YSeF (P21/m): calculated and measured properties

Volume: calculated: r2SCAN meta-GGA 21.42 Å³/atom; r²SCANh 21.44 Å³/atom; r²SCAN+rVV10 21.16 Å³/atom | expt.: 21.41 Å³/atom (diffraction)